Relaxed structures from a DFT study of interstitial Pt in ZnSe (F-43m)

They can include metastable forms and reference structures, such as a clean host or a free molecule. Learned potentials proposed many of the starting structures, and made any amorphous part.

A periodic cell (PtSe27Zn27, charge +4), relaxed in r2SCAN:
55
Lattice="-8.4998 0 8.4998 0 8.4998 8.4998 -8.4998 8.4998 0" pbc="T T T"
Zn -0.146 0.131 0.077
Zn -5.573 5.571 0.128
Zn -2.736 0.138 2.661
Zn -0.142 2.746 2.704
Zn -5.66 2.85 2.835
Zn -2.867 5.63 2.845
Zn -8.47 5.653 2.864
Zn -5.668 8.457 2.872
Se -4.26 4.222 4.256
Se -7.08 7.051 4.263
Se -9.921 9.887 4.283
Zn -5.639 0.25 5.627
Zn -2.872 2.837 5.652
Zn -8.497 2.854 5.672
Zn -11.231 5.578 5.739
Zn -0.276 5.629 5.656
Zn -5.67 5.651 5.668
Zn -8.477 8.458 5.669
Zn -2.857 8.457 5.677
Zn -5.572 11.201 5.753
Se -7.084 4.228 7.078
Se -4.254 7.045 7.077
Se -9.909 7.069 7.091
Se -12.722 9.906 7.134
Se -7.093 9.869 7.09
Se -9.939 12.686 7.125
Zn -5.704 2.846 8.488
Zn -8.505 5.636 8.464
Zn -2.869 5.666 8.486
Zn -11.308 8.469 8.527
Zn -5.664 8.462 8.468
Zn -8.473 11.299 8.518
Zn -2.82 11.293 8.511
Se -9.941 4.247 9.897
Se -12.731 7.073 9.944
Se -7.133 7.082 9.871
Se -15.558 9.884 9.934
Se -9.918 9.898 9.916
Se -4.296 9.903 9.891
Se -12.725 12.694 9.916
Se -7.097 12.715 9.929
Se -9.913 15.523 9.914
Zn -5.679 5.668 11.093
Zn -8.504 8.493 11.327
Zn -11.315 11.302 11.361
Se -9.955 7.078 12.702
Se -12.729 9.861 12.741
Se -7.118 9.937 12.713
Se -9.902 12.72 12.734
Se -15.511 12.592 12.791
Se -12.643 15.514 12.778
Pt -14.76 14.718 13.655
Se -9.935 9.902 15.539
Se -12.723 12.699 15.612
Se -15.539 15.53 15.753

A periodic cell (PtSe27Zn27, charge +4, net moment 2 μB), relaxed in r2SCAN with forces of up to 0.13 eV/Å left:
55
Lattice="-8.4998 0 8.4998 0 8.4998 8.4998 -8.4998 8.4998 0" pbc="T T T"
Zn -0.001 0.004 0.004
Zn -2.692 2.716 0.055
Zn -5.737 5.732 0.093
Zn -2.668 0.104 2.667
Zn -0.062 2.712 2.683
Zn -8.466 5.672 2.838
Zn -5.667 8.481 2.845
Zn -5.669 2.858 2.861
Zn -2.855 5.675 2.858
Se -4.252 4.241 4.256
Se -7.077 7.067 4.254
Se -9.905 9.914 4.274
Zn -11.101 5.696 5.616
Zn -5.73 0.082 5.738
Zn -8.462 2.839 5.678
Zn -2.86 2.859 5.673
Zn -5.663 5.684 5.666
Zn -0.091 5.733 5.743
Zn -8.486 8.481 5.651
Zn -2.841 8.483 5.673
Zn -5.686 11.113 5.681
Se -7.07 4.247 7.076
Se -9.91 7.101 7.121
Se -4.249 7.068 7.082
Se -12.74 9.917 7.092
Se -7.123 9.876 7.126
Se -9.931 12.719 7.096
Zn -5.674 2.839 8.469
Zn -8.479 5.658 8.481
Zn -2.835 5.672 8.471
Zn -11.361 8.535 8.531
Zn -5.646 8.483 8.491
Zn -8.53 11.356 8.534
Se -9.916 4.26 9.914
Se -12.738 7.075 9.936
Se -7.12 7.107 9.913
Se -15.542 9.88 9.895
Se -9.931 9.911 9.934
Se -4.266 9.917 9.906
Se -12.722 12.708 9.87
Se -7.089 12.719 9.934
Se -9.889 15.531 9.895
Zn -5.617 5.7 11.1
Zn -8.53 8.539 11.367
Zn -11.348 11.355 11.353
Se -9.931 7.075 12.743
Se -12.727 9.867 12.732
Se -7.082 9.914 12.745
Se -9.861 12.706 12.726
Se -15.726 12.742 12.795
Se -12.761 15.709 12.772
Pt -13.623 13.597 13.618
Se -9.888 9.881 15.547
Se -15.602 15.587 15.608
Se -12.794 12.745 15.72

A periodic cell (PtSe27Zn27, charge +2), relaxed in r2SCAN with forces of up to 0.13 eV/Å left:
55
Lattice="-8.4998 0 8.4998 0 8.4998 8.4998 -8.4998 8.4998 0" pbc="T T T"
Zn -8.507 8.507 0.021
Zn -2.786 0.3 2.774
Zn -5.704 2.916 2.822
Zn -2.823 5.606 2.827
Zn -5.736 8.243 2.791
Se -4.265 4.253 4.262
Se -7.177 6.953 4.287
Se -9.839 10.052 4.284
Zn -11.414 6.085 5.624
Zn -8.523 8.497 5.626
Zn -5.643 10.95 5.648
Zn -5.758 0.302 5.737
Zn -2.829 2.908 5.694
Zn -5.702 5.604 5.704
Zn -2.775 8.247 5.748
Se -7.127 4.214 7.133
Se -9.908 7.138 7.123
Se -7.128 9.843 7.119
Se -9.895 12.777 7.13
Se -4.281 6.956 7.177
Se -12.743 10.05 7.183
Zn -8.519 5.655 8.513
Zn -11.405 8.501 8.507
Zn -5.63 8.502 8.509
Zn -8.515 11.333 8.507
Zn -14.233 11.352 8.63
Zn -11.285 14.181 8.608
Se -4.29 10.058 9.833
Se -9.892 4.213 9.907
Se -12.741 6.954 9.85
Se -7.127 7.143 9.897
Se -9.904 9.845 9.898
Se -7.143 12.783 9.893
Se -15.555 9.822 9.969
Se -9.97 15.678 9.964
Se -12.734 12.737 10.152
Zn -16.89 11.351 11.294
Zn -8.615 14.188 11.286
Zn -5.641 6.03 11.374
Zn -8.514 8.502 11.395
Zn -11.371 10.962 11.378
Se -9.845 6.954 12.744
Se -7.199 10.064 12.735
Se -10.152 12.736 12.747
Se -12.788 16.032 12.741
Se -12.752 9.492 12.766
Se -15.368 12.739 12.794
Pt -12.751 12.763 12.78
Zn -8.634 11.354 14.249
Zn -16.916 14.183 14.246
Se -12.787 12.732 15.382
Se -9.96 9.822 15.576
Se -15.559 15.679 15.561
Zn -11.288 11.361 16.898
Zn -14.243 14.183 16.917

A periodic cell (PtSe27Zn27, charge +2, net moment 2 μB), relaxed in r2SCAN:
55
Lattice="-8.4998 0 8.4998 0 8.4998 8.4998 -8.4998 8.4998 0" pbc="T T T"
Zn -2.829 2.824 0.006
Zn -0.124 0.13 0.074
Zn -5.592 5.603 0.108
Zn -2.765 0.129 2.715
Zn -0.114 2.774 2.726
Zn -5.659 2.854 2.848
Zn -2.853 5.647 2.852
Zn -8.474 5.663 2.863
Zn -5.661 8.473 2.866
Se -4.246 4.232 4.269
Se -7.072 7.065 4.265
Se -9.904 9.899 4.277
Zn -5.65 0.21 5.687
Zn -2.837 2.843 5.664
Zn -8.488 2.855 5.676
Zn -11.232 5.603 5.744
Zn -5.663 5.657 5.674
Zn -0.204 5.66 5.693
Zn -8.472 8.472 5.677
Zn -2.851 8.475 5.679
Zn -5.59 11.227 5.746
Se -7.068 4.231 7.092
Se -9.888 7.079 7.109
Se -4.247 7.056 7.091
Se -12.698 9.918 7.137
Se -7.083 9.881 7.105
Se -9.916 12.701 7.133
Zn -5.673 2.842 8.501
Zn -8.487 5.646 8.484
Zn -2.84 5.675 8.496
Zn -11.293 8.472 8.543
Zn -5.657 8.475 8.487
Zn -8.465 11.298 8.539
Se -9.935 4.259 9.903
Se -7.1 7.081 9.89
Se -15.562 9.901 9.935
Se -9.894 9.894 9.942
Se -4.281 9.924 9.901
Se -12.703 12.702 9.92
Se -7.084 12.732 9.942
Se -9.91 15.555 9.928
Se -12.727 7.08 9.951
Zn -5.647 5.656 11.139
Zn -8.478 8.481 11.356
Zn -11.298 11.298 11.371
Se -9.946 7.085 12.734
Se -7.095 9.941 12.742
Se -12.73 9.88 12.753
Se -15.555 12.574 12.777
Se -9.895 12.732 12.751
Se -12.591 15.568 12.784
Pt -14.742 14.728 13.607
Se -9.934 9.923 15.554
Se -12.73 12.725 15.608
Se -15.549 15.573 15.754

A periodic cell (PtSe27Zn27), relaxed in r2SCAN with forces of up to 0.21 eV/Å left:
55
Lattice="-8.4998 0 8.4998 0 8.4998 8.4998 -8.4998 8.4998 0" pbc="T T T"
Zn -0.043 0.062 0.049
Zn -5.741 5.741 0.005
Zn -2.847 0.013 2.848
Zn -0.072 2.747 2.815
Zn -5.671 2.882 2.828
Zn -5.675 8.463 2.803
Se -4.236 4.274 4.237
Se -7.086 7.072 4.239
Se -9.933 9.899 4.281
Zn -5.648 0.1 5.647
Zn -11.31 5.733 5.644
Zn -5.606 10.961 5.578
Zn -8.504 2.869 5.667
Zn -2.829 2.882 5.669
Zn -5.661 5.678 5.658
Zn -8.5 8.47 5.662
Zn -2.794 8.457 5.675
Se -7.086 4.27 7.085
Se -9.901 7.116 7.093
Se -4.234 7.07 7.084
Se -7.092 9.831 7.094
Se -12.734 9.965 7.092
Se -9.906 12.773 7.087
Zn -8.448 11.371 8.449
Zn -5.671 2.869 8.501
Zn -8.508 5.686 8.503
Zn -11.328 8.536 8.5
Zn -5.657 8.47 8.498
Zn -11.322 14.169 8.507
Zn -2.813 11.24 8.571
Se -9.915 4.243 9.918
Se -12.747 7.104 9.904
Se -7.095 7.116 9.897
Se -15.57 9.928 9.928
Se -4.28 9.899 9.938
Se -9.886 9.951 9.885
Se -12.748 12.768 9.92
Se -7.092 12.775 9.915
Se -9.926 15.597 9.929
Zn -11.317 5.702 11.319
Zn -5.641 5.74 11.292
Zn -8.504 8.535 11.326
Zn -11.299 11.37 11.293
Zn -8.515 14.169 11.331
Se -15.781 12.937 12.494
Se -12.648 9.813 12.655
Se -7.093 9.964 12.734
Se -9.89 7.095 12.751
Se -9.93 12.767 12.752
Se -12.757 15.623 12.756
Zn -16.983 14.228 14.234
Pt -14.513 13.241 14.54
Se -9.922 9.925 15.573
Se -15.589 15.744 15.591
Se -12.483 12.956 15.822

A periodic cell (PtSe27Zn27, charge +1, net moment 1 μB), relaxed in r2SCAN:
55
Lattice="-8.4998 0 8.4998 0 8.4998 8.4998 -8.4998 8.4998 0" pbc="T T T"
Zn -5.746 5.751 0.048
Zn -0.058 0.076 0.059
Zn -2.783 2.737 0.096
Zn -2.827 0.035 2.829
Zn -0.095 2.737 2.784
Zn -5.669 2.878 2.835
Zn -5.685 8.456 2.805
Se -4.238 4.266 4.24
Se -7.079 7.063 4.238
Se -9.926 9.909 4.284
Zn -5.647 0.103 5.647
Zn -11.263 5.786 5.62
Zn -8.499 8.465 5.643
Zn -5.64 10.867 5.61
Zn -8.498 2.876 5.666
Zn -2.834 2.878 5.669
Zn -5.662 5.668 5.661
Zn -0.043 5.749 5.744
Zn -2.805 8.457 5.687
Se -7.083 4.265 7.085
Se -9.89 7.127 7.102
Se -4.235 7.061 7.08
Se -7.118 9.81 7.124
Se -12.738 9.961 7.094
Se -9.91 12.764 7.093
Zn -5.667 2.875 8.497
Zn -8.488 5.689 8.489
Zn -11.324 8.549 8.493
Zn -5.637 8.464 8.499
Zn -8.473 11.365 8.474
Zn -11.328 14.171 8.512
Se -9.906 4.259 9.91
Se -12.732 7.101 9.901
Se -7.098 7.127 9.892
Se -15.563 9.93 9.929
Se -9.902 9.946 9.903
Se -4.279 9.91 9.931
Se -12.754 12.767 9.928
Se -7.092 12.765 9.915
Se -9.922 15.591 9.926
Zn -11.328 5.684 11.33
Zn -5.617 5.786 11.26
Zn -8.494 8.548 11.323
Zn -11.303 11.381 11.3
Zn -8.515 14.171 11.333
Se -15.761 12.938 12.507
Se -9.897 7.102 12.736
Se -12.655 9.812 12.657
Se -7.092 9.96 12.74
Se -12.742 15.651 12.743
Se -9.931 12.767 12.757
Pt -14.488 13.204 14.498
Se -9.926 9.932 15.565
Se -15.598 15.723 15.6
Se -12.501 12.944 15.775

A periodic cell (PtSe27Zn27, charge +3, net moment 1 μB), relaxed in r2SCAN:
55
Lattice="-8.4998 0 8.4998 0 8.4998 8.4998 -8.4998 8.4998 0" pbc="T T T"
Zn -0.134 0.136 0.074
Zn -5.593 5.585 0.106
Zn -2.749 0.141 2.695
Zn -0.119 2.767 2.72
Zn -5.661 2.85 2.832
Zn -2.862 5.635 2.843
Zn -8.477 5.655 2.86
Zn -5.666 8.458 2.86
Se -4.257 4.221 4.257
Se -7.077 7.052 4.259
Se -9.909 9.892 4.278
Zn -5.67 0.217 5.634
Zn -2.866 2.828 5.653
Zn -8.502 2.851 5.673
Zn -11.236 5.588 5.735
Zn -5.67 5.647 5.667
Zn -0.241 5.661 5.697
Zn -8.479 8.457 5.669
Zn -2.864 8.463 5.673
Zn -5.586 11.208 5.748
Se -7.081 4.222 7.08
Se -4.255 7.044 7.082
Se -9.903 7.067 7.098
Se -12.729 9.887 7.114
Se -7.097 9.871 7.096
Se -9.941 12.682 7.12
Zn -5.695 2.827 8.48
Zn -8.498 5.638 8.472
Zn -2.861 5.662 8.488
Zn -11.312 8.465 8.527
Zn -5.665 8.465 8.47
Zn -8.477 11.298 8.524
Zn -2.827 11.31 8.506
Se -9.937 4.247 9.898
Se -12.735 7.066 9.941
Se -7.117 7.077 9.877
Se -15.566 9.888 9.933
Se -9.915 9.89 9.921
Se -4.288 9.905 9.892
Se -12.727 12.682 9.904
Se -7.096 12.72 9.932
Se -9.917 15.535 9.917
Zn -5.64 5.674 11.109
Zn -8.502 8.48 11.333
Zn -11.313 11.297 11.358
Se -9.957 7.076 12.719
Se -12.737 9.869 12.741
Se -7.12 9.938 12.714
Se -9.905 12.719 12.737
Se -15.546 12.572 12.786
Se -12.618 15.533 12.766
Pt -14.748 14.698 13.614
Se -9.943 9.906 15.544
Se -12.73 12.706 15.604
Se -15.565 15.534 15.738

A periodic cell (PtSe27Zn27, charge +2), relaxed in r2SCAN:
55
Lattice="-8.4998 0 8.4998 0 8.4998 8.4998 -8.4998 8.4998 0" pbc="T T T"
Zn -0.012 2.794 2.795
Zn -5.729 3.015 2.906
Zn -8.432 5.659 2.879
Zn -11.415 8.522 2.981
Se -7.068 7.097 4.241
Se -4.212 4.275 4.254
Se -9.916 9.913 4.254
Zn -8.427 3.008 5.594
Zn -5.664 5.683 5.643
Zn -5.684 11.294 5.618
Zn -5.661 0.027 5.651
Zn -11.319 5.679 5.662
Zn -8.511 8.494 5.652
Zn -11.333 11.328 5.666
Se -7.103 9.911 7.048
Se -7.058 4.276 7.089
Se -9.925 7.081 7.057
Se -4.25 7.067 7.051
Se -12.75 9.909 7.059
Se -9.906 12.737 7.051
Zn -2.877 5.597 8.433
Zn -5.754 8.439 8.413
Zn -16.81 8.498 8.414
Zn -5.65 2.829 8.471
Zn -11.344 3.1 8.544
Zn -14.133 5.667 8.498
Zn -8.497 5.714 8.462
Zn -11.333 8.507 8.47
Zn -8.516 11.32 8.467
Pt -2.284 9.196 9.002
Se -9.863 4.311 9.939
Se -12.739 7.079 9.887
Se -7.098 7.072 9.907
Se -15.544 9.909 9.9
Se -9.921 9.915 9.884
Se -12.759 12.733 9.899
Se -7.107 12.763 9.871
Se -9.933 15.495 9.874
Se -4.44 9.852 9.956
Zn -5.699 5.638 11.289
Zn -11.333 5.71 11.312
Zn -14.143 8.493 11.308
Zn -8.512 8.522 11.285
Zn -11.334 11.323 11.289
Se -9.882 7.064 12.702
Se -12.741 9.908 12.712
Se -7.085 9.925 12.726
Se -15.584 12.709 12.714
Se -9.937 12.768 12.702
Se -12.791 15.528 12.753
Zn -8.505 5.634 14.111
Zn -11.369 8.431 14.051
Se -9.815 9.818 15.365
Se -12.769 12.726 15.532
Se -15.539 15.514 15.523

A periodic cell (PtSe27Zn27, charge +1, net moment 1 μB), relaxed in r2SCAN with forces of up to 0.13 eV/Å left:
55
Lattice="-8.4998 0 8.4998 0 8.4998 8.4998 -8.4998 8.4998 0" pbc="T T T"
Zn -11.316 8.497 2.826
Zn -5.702 8.511 2.836
Zn -8.432 11.213 2.833
Zn -3.135 5.804 2.913
Se -7.095 7.084 4.24
Se -9.908 9.898 4.245
Se -4.325 4.23 4.268
Zn -2.796 2.88 5.623
Zn -11.315 5.676 5.647
Zn -5.63 0.031 5.652
Zn -5.717 5.669 5.662
Zn -8.504 8.497 5.662
Zn -5.642 11.288 5.729
Zn -2.995 8.552 5.753
Zn -8.486 14.189 5.765
Se -7.071 4.222 7.057
Se -4.29 7.042 7.099
Se -9.915 7.083 7.074
Se -12.715 9.939 7.057
Se -7.096 9.902 7.088
Se -9.912 12.749 7.097
Zn -8.437 5.705 8.417
Zn -2.98 11.226 8.428
Zn -5.627 2.853 8.467
Zn -11.297 8.546 8.465
Zn -5.682 8.5 8.498
Zn -0.015 8.492 8.476
Zn -8.501 11.338 8.5
Zn -11.327 14.168 8.505
Zn -5.681 14.162 8.499
Se -9.824 4.093 9.656
Se -12.782 7.148 9.862
Se -7.074 7.087 9.904
Se -15.555 9.898 9.863
Se -9.91 9.925 9.917
Se -4.281 9.888 9.941
Se -12.736 12.745 9.91
Se -7.092 12.755 9.902
Se -9.913 15.583 9.902
Zn -5.612 5.709 11.302
Zn -8.443 8.57 11.299
Zn -5.706 11.344 11.314
Zn -11.321 11.35 11.328
Zn -8.505 14.176 11.32
Pt -9.304 5.143 11.729
Se -12.773 9.925 12.725
Se -9.912 12.75 12.74
Se -12.728 15.591 12.749
Se -7.063 9.931 12.758
Se -15.486 12.755 12.761
Se -9.837 7.27 12.87
Zn -8.51 11.339 14.144
Se -9.933 9.899 15.56
Se -12.753 12.765 15.571
Se -15.537 15.605 15.584

A periodic cell (PtSe27Zn27, charge +1, net moment 1 μB), relaxed in r2SCAN with forces of up to 0.19 eV/Å left:
55
Lattice="-8.4998 0 8.4998 0 8.4998 8.4998 -8.4998 8.4998 0" pbc="T T T"
Zn -2.805 2.817 0.02
Zn -5.673 5.662 0.013
Zn -8.474 8.499 0.045
Zn -5.662 2.846 2.836
Zn -2.885 5.637 2.782
Zn -8.482 5.663 2.843
Zn -5.661 8.479 2.838
Zn -8.523 11.253 2.808
Zn -11.283 8.496 2.853
Se -4.251 4.247 4.251
Se -7.07 7.073 4.258
Se -9.911 9.895 4.282
Zn -8.487 2.844 5.662
Zn -2.845 2.83 5.652
Zn -11.31 5.662 5.655
Zn -5.667 5.667 5.661
Zn -8.488 8.48 5.669
Zn -2.85 8.572 5.78
Zn -0.108 5.795 5.852
Zn -5.475 11.199 5.85
Se -7.076 4.246 7.077
Se -4.224 7.046 7.103
Se -9.93 7.082 7.07
Se -12.756 9.92 7.07
Se -7.068 9.874 7.117
Se -9.924 12.727 7.093
Zn -8.542 5.638 8.444
Zn -5.674 2.83 8.482
Zn -11.347 8.506 8.475
Zn -5.544 8.572 8.482
Zn -8.473 11.347 8.504
Zn -11.299 14.156 8.531
Se -7.157 7.148 9.81
Se -9.909 4.221 9.917
Se -12.757 7.085 9.892
Se -15.547 9.898 9.918
Se -9.949 9.955 9.873
Se -12.732 12.723 9.904
Se -7.073 12.741 9.922
Se -9.894 15.568 9.932
Se -4.211 9.912 9.961
Zn -5.473 5.775 11.239
Zn -8.508 8.64 11.308
Zn -11.316 11.345 11.348
Pt -7.855 5.918 11.968
Se -10.017 7.154 12.662
Se -12.71 9.876 12.754
Se -7.07 9.926 12.752
Se -15.515 12.409 12.833
Se -9.901 12.739 12.752
Se -12.702 15.609 12.773
Zn -5.673 8.503 14.156
Se -9.866 9.912 15.612
Se -12.695 12.759 15.63
Se -15.557 15.609 15.624

A periodic cell (PtSe27Zn27, charge +3, net moment 1 μB), relaxed in r2SCAN:
55
Lattice="-8.4998 0 8.4998 0 8.4998 8.4998 -8.4998 8.4998 0" pbc="T T T"
Pt -1.454 1.403 1.394
Zn -5.675 2.88 2.883
Zn -5.759 8.488 2.865
Se -9.97 9.904 4.079
Se -4.27 4.305 4.217
Se -7.13 7.028 4.221
Zn -2.941 2.884 5.628
Zn -5.705 5.67 5.647
Zn -0.093 5.658 5.641
Zn -8.484 8.488 5.596
Zn -5.705 11.286 5.647
Zn -8.464 2.883 5.66
Zn -11.31 5.66 5.654
Zn -2.927 8.49 5.696
Se -9.975 7.157 7.023
Se -12.806 9.92 7.045
Se -9.937 12.675 7.035
Se -7.137 4.302 7.076
Se -4.274 7.027 7.071
Se -7.106 9.89 7.055
Zn -5.729 2.883 8.406
Zn -11.422 3.12 8.435
Zn -2.927 5.537 8.422
Zn -8.473 5.846 8.415
Zn -5.651 8.484 8.423
Zn -8.454 16.734 8.389
Zn -11.376 8.55 8.48
Zn -8.531 11.286 8.478
Zn -5.698 14.158 8.538
Se -9.952 4.453 9.897
Se -12.832 7.152 9.877
Se -7.074 7.156 9.919
Se -15.777 9.906 9.882
Se -9.951 9.908 9.898
Se -4.128 9.902 9.917
Se -12.818 12.674 9.909
Se -7.085 12.672 9.886
Se -9.945 15.406 9.893
Zn -5.708 5.66 11.255
Zn -8.532 8.549 11.319
Zn -11.376 11.285 11.315
Zn -8.492 3.119 11.371
Zn -11.432 5.846 11.378
Zn -8.478 14.037 11.368
Zn -11.444 16.723 11.391
Se -12.801 9.892 12.741
Se -9.93 7.154 12.778
Se -7.095 9.918 12.75
Se -9.966 12.675 12.758
Se -15.563 12.803 12.785
Se -12.84 15.486 12.789
Zn -5.703 8.51 14.149
Se -12.838 12.801 15.51
Se -15.56 15.483 15.507
Se -9.932 9.903 15.715

A periodic cell (PtSe27Zn27, charge +2), relaxed in r2SCAN with forces of up to 0.12 eV/Å left:
55
Lattice="-8.4998 0 8.4998 0 8.4998 8.4998 -8.4998 8.4998 0" pbc="T T T"
Zn -2.804 0.035 2.839
Zn -5.65 2.835 2.848
Zn -8.478 5.668 2.86
Se -4.234 4.253 4.234
Se -7.04 7.068 4.234
Se -9.885 9.915 4.246
Zn -2.875 2.797 5.621
Zn -8.522 8.422 5.608
Zn -5.64 0.045 5.658
Zn -8.478 2.841 5.659
Zn -5.654 5.649 5.655
Zn -11.28 5.664 5.657
Pt -7.864 11.854 6.268
Se -7.062 4.247 7.07
Se -9.899 7.07 7.088
Se -4.24 7.091 7.059
Se -7.054 9.754 7.052
Se -12.739 9.919 7.093
Se -10.046 12.763 7.084
Zn -8.473 0.034 8.494
Zn -11.29 2.833 8.465
Zn -5.659 2.854 8.481
Zn -8.475 5.655 8.473
Zn -11.332 8.49 8.472
Zn -2.873 5.838 8.608
Zn -5.543 8.487 8.588
Zn -8.615 11.46 8.707
Se -9.901 4.249 9.88
Se -12.728 7.054 9.882
Se -7.075 7.1 9.886
Se -15.537 9.906 9.895
Se -9.913 9.874 9.93
Se -4.199 9.949 9.929
Se -12.727 12.749 9.924
Se -9.857 15.617 9.95
Se -7.042 12.773 9.955
Zn -8.528 2.784 11.236
Zn -11.323 5.647 11.299
Zn -5.552 5.84 11.277
Zn -14.148 8.465 11.286
Zn -11.297 11.343 11.336
Zn -8.456 8.51 11.352
Se -15.552 12.732 12.576
Se -9.894 7.052 12.723
Se -12.685 9.845 12.706
Se -7.063 9.919 12.748
Se -9.891 12.739 12.743
Se -12.692 15.614 12.781
Zn -13.945 11.38 14.022
Zn -8.454 5.838 14.198
Zn -11.267 8.49 14.177
Se -9.881 9.909 15.569
Se -12.691 12.749 15.562
Se -15.521 15.623 15.605
Zn -14.151 14.132 16.959

A periodic cell (PtSe27Zn27, charge +1, net moment 1 μB), relaxed in r2SCAN with forces of up to 0.13 eV/Å left:
55
Lattice="-8.4998 0 8.4998 0 8.4998 8.4998 -8.4998 8.4998 0" pbc="T T T"
Zn -5.668 8.469 2.806
Zn -2.882 5.695 2.879
Zn -8.422 11.244 2.861
Se -7.071 7.018 4.207
Se -9.95 9.903 4.229
Se -4.273 4.218 4.257
Zn -11.253 5.77 5.498
Zn -8.403 8.539 5.507
Zn -5.734 11.211 5.534
Zn -2.851 2.831 5.676
Zn -5.669 5.641 5.669
Zn -0.037 5.655 5.681
Zn -2.855 8.46 5.684
Se -7.073 4.214 7.077
Se -4.277 7.052 7.09
Se -9.867 7.23 7.104
Se -12.77 9.909 7.08
Se -7.108 9.883 7.08
Se -9.939 12.729 7.087
Pt -10.861 5.047 7.877
Zn -2.858 5.648 8.501
Zn -8.396 5.69 8.461
Zn -11.379 8.546 8.535
Zn -5.704 8.454 8.489
Zn -0.036 8.467 8.503
Zn -2.892 11.158 8.545
Zn -14.17 11.317 8.508
Zn -8.533 11.322 8.494
Zn -5.759 14.185 8.531
Se -12.769 7.058 9.907
Se -15.585 9.869 9.896
Se -9.927 9.91 9.93
Se -12.773 12.734 9.918
Se -7.117 12.712 9.92
Se -9.947 15.556 9.918
Se -7.106 7.072 9.956
Se -4.324 9.859 9.954
Se -9.936 4.214 10.055
Zn -11.362 11.322 11.311
Zn -14.181 14.137 11.332
Zn -8.528 14.138 11.298
Zn -11.355 16.967 11.326
Zn -8.534 8.509 11.364
Zn -5.716 11.333 11.365
Se -12.741 9.857 12.722
Se -9.929 12.719 12.71
Se -9.932 7.072 12.765
Se -7.128 9.917 12.78
Se -15.612 12.739 12.755
Se -12.804 15.589 12.752
Zn -5.711 8.515 14.192
Zn -8.563 11.345 14.203
Se -9.943 9.865 15.59
Se -12.978 12.664 15.594
Se -15.624 15.575 15.579

A periodic cell (PtSe27Zn27, charge +1, net moment 1 μB), relaxed in r2SCAN with forces of up to 0.17 eV/Å left:
55
Lattice="-8.4998 0 8.4998 0 8.4998 8.4998 -8.4998 8.4998 0" pbc="T T T"
Pt -2.118 3.143 3.42
Se -4.329 4.271 4.162
Se -7.035 7.04 4.22
Se -9.914 9.589 4.319
Zn -5.651 5.733 5.731
Zn -8.324 8.393 5.782
Zn -11.405 11.388 5.798
Se -7.02 4.196 7.067
Se -9.874 7.025 7.082
Se -4.179 7.071 7.091
Se -12.729 9.853 7.07
Se -7.019 9.912 7.095
Se -9.877 12.738 7.089
Zn -8.337 5.73 8.446
Zn -11.283 8.469 8.49
Zn -5.615 8.486 8.49
Zn -14.105 11.296 8.494
Zn -8.484 11.309 8.491
Zn -11.286 14.136 8.504
Se -9.957 4.301 9.758
Se -12.746 7.069 9.872
Se -7.009 7.073 9.932
Se -15.537 9.866 9.875
Se -9.883 9.88 9.895
Se -4.213 9.879 9.897
Se -12.704 12.711 9.898
Se -7.066 12.729 9.875
Se -9.863 15.543 9.885
Zn -8.272 2.924 11.194
Zn -11.296 5.757 11.305
Zn -14.118 8.486 11.321
Zn -8.469 8.491 11.314
Zn -11.293 11.303 11.31
Zn -5.691 11.284 11.265
Zn -14.094 14.133 11.317
Zn -8.473 14.128 11.31
Zn -11.354 16.879 11.259
Se -9.875 7.08 12.738
Se -12.709 9.887 12.727
Se -7.057 9.891 12.73
Se -15.499 12.748 12.742
Se -9.882 12.716 12.725
Se -12.727 15.532 12.75
Zn -11.294 8.496 14.145
Zn -14.115 11.304 14.132
Zn -8.472 11.317 14.135
Zn -16.987 14.128 14.125
Zn -11.293 14.126 14.137
Zn -14.157 16.965 14.128
Se -12.737 12.733 15.543
Se -15.572 15.553 15.543
Se -9.88 9.898 15.553
Zn -11.347 11.287 16.92
Zn -8.483 8.474 16.953
Zn -14.155 14.148 16.956

A periodic cell (PtSe27Zn27), relaxed in r2SCAN with forces of up to 0.20 eV/Å left:
55
Lattice="-8.4998 0 8.4998 0 8.4998 8.4998 -8.4998 8.4998 0" pbc="T T T"
Zn -8.491 8.496 0.01
Zn -5.606 2.896 2.805
Zn -2.875 5.837 3.038
Zn -5.791 8.528 2.991
Zn -8.474 11.231 2.956
Se -4.242 4.265 4.312
Se -7.127 7.027 4.318
Se -9.949 9.875 4.301
Zn -5.737 11.253 5.645
Zn -5.662 0.014 5.652
Zn -8.479 2.831 5.651
Zn -5.658 5.647 5.716
Zn -8.542 8.465 5.719
Zn -2.831 8.503 5.711
Zn -11.341 11.344 5.701
Zn -8.489 14.155 5.687
Se -7.067 4.221 7.084
Se -9.935 7.05 7.109
Se -4.248 7.077 7.108
Se -12.758 9.92 7.082
Se -7.107 9.883 7.11
Se -9.911 12.747 7.099
Zn -8.465 5.655 8.49
Zn -11.33 8.527 8.491
Zn -5.667 8.494 8.526
Zn -14.172 11.318 8.519
Zn -8.511 11.329 8.517
Zn -2.831 11.277 8.468
Zn -5.725 14.141 8.472
Zn -11.331 14.164 8.516
Pt -11.824 5.174 9.265
Se -9.696 4.114 9.883
Se -7.082 7.076 9.924
Se -12.899 7.301 9.888
Se -15.583 9.893 9.949
Se -9.919 9.911 9.926
Se -4.244 9.9 9.914
Se -12.752 12.735 9.925
Se -7.108 12.741 9.92
Se -9.914 15.58 9.925
Zn -5.665 5.665 11.33
Zn -8.464 8.536 11.325
Zn -2.844 8.494 11.328
Zn -11.34 11.328 11.338
Zn -8.517 14.153 11.332
Se -7.044 9.943 12.727
Se -9.914 12.729 12.748
Se -12.754 15.58 12.741
Se -9.856 7.14 12.805
Se -12.742 9.892 12.77
Se -15.58 12.735 12.756
Zn -11.33 14.17 14.134
Se -12.786 12.723 15.444
Se -9.89 9.904 15.575
Se -15.58 15.59 15.569
